Computed values

Compound; Symmetry; Theory; Result; expt.
RuCu2SiSe4; I-42m, No. 121; HSE; "theoretical least direct gap 1.11 eV; density 5.43 g/cm³; energy above competing phases 246 meV/atom"; -
Nb6I13F; Cc, No. 9; HSE; "theoretical least direct gap 0.99 eV; theoretical band gap with spin-orbit coupling 0.91 eV"; -
ordered Mg0.25Cd0.75Te; P-43m, No. 215; HSE; "theoretical least direct gap 1.93 eV; density 5.19 g/cm³"; -
GaKSe2; C2/c, No. 15; HSE; "theoretical least direct gap 2.96 eV; theoretical band gap with spin-orbit coupling 2.91 eV"; -
hübnerite (WMnO4); -; HSE; theoretical least direct gap 3.26 eV; -
ZrSnB2O6; R-3, No. 148; HSE; theoretical least direct gap 4.59 eV; -
ZrSe3; P21/m, No. 11; optB86b-vdW; theoretical least direct gap 0.45 eV; -
TcIn14MgO24; P-1, No. 2; HSEsol; "theoretical least direct gap 2.20 eV; density 7.03 g/cm³; energy above competing phases 13 meV/atom"; -
Bi4O7; P-1, No. 2; HSE; "theoretical least direct gap 2.53 eV; theoretical band gap with spin-orbit coupling 2.34 eV; density 9.12 g/cm³; energy above competing phases 4 meV/atom"; band gap = 1.82 eV (powder, UV-vis diffuse reflectance), band gap = 1.89 eV (optical gap quoted from earlier work)
InGaN2; Pna21; r²SCAN; theoretical least direct gap 0.98 eV; In0.5Ga0.5N (alloy, wurtzite, P63mc): band gap = 1.75 eV (film, 295 K, optical absorption)
Ba2AsF; I-42d, No. 122; HSE06+D3; "theoretical least direct gap 1.39 eV; theoretical band gap with spin-orbit coupling 1.29 eV; density 5.22 g/cm³; energy above competing phases 207 meV/atom"; -
Al2BeMgSi2N6; P21, No. 4; HSE; theoretical least direct gap 6.28 eV; -
Sc2PbS4; Cmcm, No. 63; r²SCAN; theoretical least direct gap 1.63 eV; -
MoO3; C2; r²SCAN; theoretical least direct gap 3.07 eV; MoO3 (orthorhombic alpha-MoO3, Pnma): smallest direct gap = 3.2 eV (nanostructure, diffuse reflectance spectroscopy)
SrLa4O7; C2/m; HSE; "theoretical least direct gap 4.34 eV; density 6.14 g/cm³; energy above competing phases 105 meV/atom"; -
MgGeP2; I-42d; r²SCAN; theoretical least direct gap 1.74 eV; MgGeP2 (sphalerite, F-43m): band gap = 2.0 eV